DFT results

r²SCAN+D3(BJ) predicts that Pd2Te2IBr3 (Pm) has a density of 6.283 g/cm3, an average nearest-neighbor distance ⟨dNN⟩ of 2.700 Å, a lattice parameter a of 6.832 Å, a b of 3.913 Å, a c of 8.878 Å and a cell angle beta (conventional cell) of 111.7 °.
r²SCAN+rVV10 gives NbAl2Mn3 (P4/mmm) a cell volume per atom of 15 Å³ per atom.
DFT-r2SCAN predicts that CuAu-ordered Ga0.5Al0.5N (at a pressure of 12 GPa) has a computed band gap of 3.8 eV.
WC gives wurtzite ZnS (P63mc) (-3% uniaxial strain along [1-100]) a computed band gap of 2.0 eV. In experiments on unstrained ZnS (2H, P63mc), the band gap is 3.89 eV.
DFT-PBEsol gives ordered Sr0.5Ba0.5TiN2 (P4mm) a Debye temperature (elastic) of 423.5 K.
DFT-PBEsol gives Ag3NbSe2Te2 (Cmm2) an E_form of -0.3 eV/atom.
DFT-PBEsol gives CsYHgSe3 (Cmcm) a cell volume per atom of 30 Å³ per atom. Measurements on CsYHgSe3 (Cmcm) find a volume of 30.65 Å³/atom (153 K, diffraction).
PET-OMat-S (machine-learned potential) gives Y3ScC2Te2 (P3m1) (remark: without LO-TO splitting) a highest phonon wavenumber at q = 0 (without LO–TO splitting) of 457 cm-1.
DFT-HSE06 predicts that anti-NiAs-type niobium(III) nitride (+0.5% biaxial strain parallel to (11-20)) has a frequency of the lowest Γ-point optical mode (negative values denote imaginary frequencies) of 177.0 cm-1.
DFT-PBEsol predicts that ordered KLi2As0.5Sb0.5 (Pmm2) has an E_form of -0.6 eV/atom.
r²SCAN+D3(BJ) gives PtSeSO8 (Cm) (+1.6% biaxial strain parallel to (010)) a frequency of the lowest Γ-point optical mode (negative values denote imaginary frequencies) of 77.64 cm-1.
DFT-HSE06 predicts that Ti2MoPt (Fm-3m) has a computed band gap of 0.0 eV.
r²SCAN+SOC predicts that barium fluosilicate (R-3m) (under uniaxial strain of +1% in the [0001] direction) has a cell volume per atom of 13 Å³ per atom. In the lab, unstrained BaSiF6 (R-3m) shows a volume of 13.08 Å³/atom (diffraction).
DFT-PBEsol predicts that PtTiCuAl (P4_2/mmc) has a cell volume per atom of 14 Å³ per atom.
DFT-r2SCAN gives BeZn2STe2 (P63mc) an E_form of -0.6 eV/atom.
BEEF-vdW gives CdSnSe2 (P4/mmm) (lattice parameters set to CdHgSe2 values) a D(E) averaged from about 0.2 eV below to about 0.2 eV above EF of 0.191 states/eV per atom and a mean magnitude of the group velocity on the Fermi surface of 7.190 10⁵ m/s.
SevenNet-l3i5 (machine-learned potential) gives LuCu2 (Fd-3m) a Hill shear modulus of 28.04 GPa, an E_Hill of 76.25 GPa, a c11 of 123.2 GPa, a c12 of 74.31 GPa, a c44 of 30.71 GPa and a Poisson's ratio (Voigt–Reuss–Hill average) of 0.360.
DFT-r2SCAN gives PdNi2InSb (P3m1) (at 10 GPa) a frequency of the lowest Γ-point optical mode (negative values denote imaginary frequencies) of 96.32 cm-1.
DFT-r2SCAN gives ordered Sr0.5Ca0.5O (I4_1/amd) (under uniaxial strain of +3% in the [110] direction) a frequency of the lowest Γ-point optical mode (negative values denote imaginary frequencies) of 135.3 cm-1, an average high-frequency dielectric constant of 3.521 and an isotropically averaged refractive index n(λ → ∞) of 1.877.
HSE06+BSE predicts that yttrium vanadate (Cmcm) has an Eb^exc of the direct-exciton ground state of 1.730 eV, an excitation energy of the lowest-lying bright excitonic state of 3.336 eV and a n(589 nm) with excitonic effects of 1.983. In the lab, YVO4 (tetragonal, I41/amd) shows a refractive index of 2.1 (single crystal, average index).
r²SCAN+D4+SOC predicts that Ag2ZnSiTe4 (I-42m) has an E_form of -0.2 eV/atom.
DFT-HSE06 gives ordered Mg0.8Zn0.2O (Immm) a computed band gap of 5.2 eV.
HLE17 predicts that BeZnSe2 (R3m) has a computed band gap of 3.2 eV.
HSE06+D3(BJ) predicts that ordered Al0.5Ga0.5Se (Cm) has a computed band gap of 2.3 eV.
PET-OMat-S (machine-learned potential) predicts that CaLa2Cu (R-3m) has a frequency of the lowest Γ-point optical mode (negative values denote imaginary frequencies) of 56.86 cm-1.
DFT-r2SCAN predicts that Mg2Zr2Hg (I4/mmm) has a cell volume per atom of 22 Å³ per atom.
DFT-PBEsol predicts that Sc3S4 (I4/mmm) has a c33 of 210.2 GPa, a c44 of 43.62 GPa, a Poisson's ratio (Voigt–Reuss–Hill average) of 0.229, a speed of sound (longitudinal, polycrystalline) of 7.200 km s⁻¹, a shear sound speed (polycrystalline) of 4.267 km s⁻¹ and a Debye temperature (elastic) of 527.5 K.
DFT-PBEsol predicts that SrCd4Se2S3 (Immm) has an E_form of -0.8 eV/atom.
DFT-PBEsol predicts that Ruddlesden-Popper dibarium stannate (I4/mmm) (under uniaxial strain of +2% in the [110] direction) has a frequency of the lowest Γ-point optical mode (negative values denote imaginary frequencies) of 78.43 cm-1, an average high-frequency dielectric constant of 4.406 and an isotropically averaged refractive index n(λ → ∞) of 2.099.
DFT-r2SCAN gives TiTaNb2Ge2 (P4mm) an E_form of -0.5 eV/atom.
DFT-r2SCAN gives SrAl2P2 (P6_3/mmc) (lattice parameters set to SrAl2As2 values) a computed Eg (direct) of 1.348 eV.
SCAN predicts that CsNaCdSnS4 (I-4) has an effective mass of electrons of 0.32 m₀.